Simulation summary

- RhAu8 (space group I4/mmm), (100) surface, 8.6 Å film: vdW-DF3-opt1 (remark: doubtful) D(E) averaged from about 0.2 eV below to about 0.2 eV above EF 0.475 states/eV per atom
- Sn₃PbTe₄ (space group Cmmm), As_Te (next to 2 Pb and 4 Sn), 1 in 16: DFT-r2SCAN ΔE_sub 0.8 eV
- Mg5CdGa2 (space group Amm2): PET-OMat-S (machine-learned potential) average volume per atom 21 Å3/atom
- MnCuBaSe₃(110) surface (space group Cmcm), 11.4 Å film: MACE-MPA-0 (machine-learned potential) surface energy γ 0.3 J m-2
- Al₄YMg (space group P3̄m1): DFT-r2SCAN lattice parameter a 5.518 Å, c 8.748 Å
- Ni₆Sc₂Si(0001) surface (space group P3̄m1), 5.3 Å film: DFT-PBEsol D(E) averaged from about 0.2 eV below to about 0.2 eV above EF 0.728 states/eV per atom
- GaAl₅P₅As (space group P1): DSH calculated electronic band gap 2.4 eV
- Ag₂Au₂Sr (space group I4/mmm): DFT (LDA) D(E) averaged from about 0.4 eV below to about 0.4 eV above EF 0.342 states/eV per atom
- Sn₃Si₁₁C₂ (space group P3m1), P_Si (site 10 of 11), 9.09% P: revTPSS D(E) averaged from about 0.4 eV below to about 0.4 eV above EF 0.217 states/eV per atom
- Cu3AgIn3Sn (space group Pmm2): DFT-r2SCAN lattice parameter a 3.502 Å, b-axis length 4.211 Å, c 10.08 Å, density ρ 8.511 g cm⁻³, mean nearest-neighbour distance 2.663 Å, average distance between Cu and its 9 nearest neighbours 2.770 Å
- Mg₄SrGe₃ (space group P4/mmm): DFT-PBEsol D(E) averaged from about 0.4 eV below to about 0.4 eV above EF 0.205 states/eV per atom
- ZnCdO₂ (space group I4̄2d), Al_Zn, 1 in 8: MACE-MPA-0 (machine-learned potential) ΔE_sub -3.9 eV
- MoYN₃(010) surface (space group P2₁/m), 3.6 Å film: HISS calculated electronic band gap 3.0 eV
- Bi₂RhCa(101) surface (space group P4/nmm), 8.2 Å film: DFT (LDA) calculated electronic band gap 0.0 eV
- MnLaGe (space group P4/nmm): BEEF-vdW D(E) averaged from about 0.4 eV below to about 0.4 eV above EF 0.897 states/eV per atom, spin polarization around the Fermi energy -44.67 %, maximum atom-resolved spin moment 2.046 μ_B; vs experiment: ordered moment 3.58 μB (for Mn, 2 K, neutron powder diffraction)
- Al₃FeZr₃Si₂ (space group P6̄2m): DFT-PBEsol D(E) averaged from about 0.4 eV below to about 0.4 eV above EF 0.650 states/eV per atom
- Sn₂Au₂CuAg (space group Cmme): BEEF-vdW D(E) averaged from about 0.4 eV below to about 0.4 eV above EF 0.325 states/eV per atom
- Zn₂Hg₃Se₂Te₃ (space group Cm), V_Te× (site 3 of 3), 30-atom cell: DFT-PBEsol calculated largest gap near EF 0.594 eV, calculated ε(lowest unoccupied) − ε(highest occupied) 0.594 eV
- WNb₃(0001) surface (space group R3̄m), 5.6 Å film: HISS calculated electronic band gap 0.0 eV
- Bi₂CdS₄ (space group C2/m): DFT-r2SCAN calculated electronic band gap 1.7 eV
- PbSn2ZnS4 (space group Cm), neutral Sn vacancy (3-fold site), 32-atom cell: DFT-HSE06 calculated largest gap near EF 1.151 eV, calculated ε(lowest unoccupied) − ε(highest occupied) 1.151 eV
- In₈Sr(100) surface (space group I4/mmm), 19.6 Å film: DFT (LDA) (remark: doubtful: the cells may differ in a second way, such as a distortion that only some of them made, so their differences needn't come from the stated change) work function Φ 3.9 eV
- LiO (space group C2/m), Na substituting for Li, 1 in 24: AM05 calculated largest gap near EF 2.829 eV, calculated ε(lowest unoccupied) − ε(highest occupied) 2.829 eV; vs experiment: undoped LiO (P63/mmc): optical gap 3.0 eV (powder, 295 K, UV/Vis diffuse reflectance)
- PdZn5 (space group Cmmm), (010) surface, 5.8 Å film: N12 work function Φ 4.0 eV
- L12 Mn3Sb (space group Pm-3m), (111) surface, 4.3 Å film: DFT-PBEsol (remark: doubtful) magnetic moment per atom 1.6 μB per atom
- NiHf₂Ge₂(010) surface (space group C2/m), 3.9 Å film: DFT (LDA) (remark: doubtful: it includes the strain energy of another functional's geometry) surface energy γ 2.3 J m-2
- Co₂La₆N (space group C2/m): DFT-PBEsol average volume per atom 27 Å3/atom
- Ti₄C(101̄1) surface (space group R3̄m), 5.1 Å film: vdW-DF-cx (remark: doubtful: it includes the strain energy of another functional's geometry) surface energy γ 2.4 J m-2
- Al₅Ni₄Co(110) surface (space group C2/m), 7.6 Å film: HSEsol work function Φ 4.6 eV
- VTaSi (space group P6̄2m), Si_V×, 27-atom cell, from the pure elements: DFT-r2SCAN defect formation energy 1.8 eV
- Fe₅O₈, (110)-oriented film, about 10 Å thick, with S for the outermost O: DFT-r2SCAN D(E) averaged from about 0.2 eV below to about 0.2 eV above EF 0.255 states/eV per atom, spin polarization around the Fermi energy -84.49 %, maximum atom-resolved spin moment 3.985 μ_B
- PbCO2Cl (space group C2/m), (110) surface, 16.6 Å film: HSE12s ionization potential 7.6 eV